Simulation summary

Task: estimate the DFT (r2SCAN) result for Ba2AlNbO6 (space group Fm-3m).
Answer: calculated band gap Eg 3.39 eV

Q: What does GW (G0W0@LDA) give for wurtzite ZnO (space group P6_3mc) (+1% [11-20] uniaxial strain)?
A: The calculated band gap Eg is 2.38 eV.
In the lab, unstrained ZnO (P63mc) shows a band gap of 3.2 eV (300 K).

Q: What does DFT-PBEsol give for ordered MoS1.5Se0.5 (space group P3m1)?
A: The calculated band gap Eg is 0.64 eV.
When MoS1.5Se0.5 (alloy, P63/mmc) is measured, the optical gap is 1.79 eV (1 layer, photoluminescence).

Task: estimate the HSE06@PBE result for CuPt-ordered GaP0.5As0.5.
Answer: calculated band gap Eg 1.85 eV
When GaP0.5As0.5 (alloy, F-43m) is measured, the band gap is 2.0 eV (300 K).

Q: What does DFT (r2SCAN) give for HfCoNiSi2 (space group F222) (ordered variant in I-4m2)?
A: The calculated band gap Eg is 0.00 eV.

Q: What does DFT (LDA) give for ordered W0.5Mo0.5O3 (space group P2_1) (-2% isotropic strain within the (001) plane)?
A: The calculated band gap Eg is 1.26 eV.

Task: estimate the HSE06@PBE result for 10H-ZnS (space group P63mc) (-1.6% biaxial strain in the (0001) plane).
Answer: calculated band gap Eg 3.37 eV
As measured, unstrained ZnS (phase not stated) has a band gap of 3.68 eV (300 K).

Q: What does DFT-PBE give for GeTaCSn (space group P3m1) (at 6 GPa)?
A: The calculated band gap Eg is 0.00 eV.

Task: estimate the MS2 result for Y3GaN4 (space group P3m1) (remark: doubtful: it relaxed to a cell whose proportions differ from the given one's by over 8%).
Answer: calculated band gap Eg 0.96 eV

Task: estimate the DFT-PBEsol result for TiTa2NbC4 (space group P2/m) (+0.75% isotropic strain within the (001) plane).
Answer: calculated band gap Eg 0.00 eV

Q: What does HSE06@PBE give for Sn4S7Te (space group R3m)?
A: The calculated band gap Eg is 0.83 eV.

Task: estimate the rev-vdW-DF2 result for NbWS4 (space group Cm) (+1.8% shear strain between [001] and [010]).
Answer: calculated band gap Eg 0.00 eV